Zr₂PtNiSi₄ (Cmc2₁, orthorhombic), +2.25% (001) biaxial strain by DFT-PBEsol -> volume 16 Å^3/atom
Hf₅Te₄ (I4/m, tetragonal) by DFT-PBEsol -> volume 23 Å^3/atom
BaPt₂Sb₂ (I4/mmm, tetragonal) by DFT-PBEsol -> volume 25 Å^3/atom
CrV₂CN₂ (Fmmm, orthorhombic), +1% (001) biaxial strain by DFT-PBEsol -> volume 9 Å^3/atom
Cd4ZnS3Te2 (Cm) by MACE-MPA-0 (machine-learned potential) -> volume 29 Å^3/atom
BaAg₂ (P6/mmm, hexagonal) by SG4 -> volume 28 Å^3/atom; vs expt.: BaAg2 (Imma): volume 28.16 Å³/atom (diffraction)
ordered Pb₃Ge₁.₅Si₂.₅ (R3m, rhombohedral) by PET-OMAD-S (machine-learned potential) -> volume 29 Å^3/atom
ordered Pd₅AuSe₀.₅S₀.₅ (I4/mmm, tetragonal) by DFT-PBEsol -> volume 15 Å^3/atom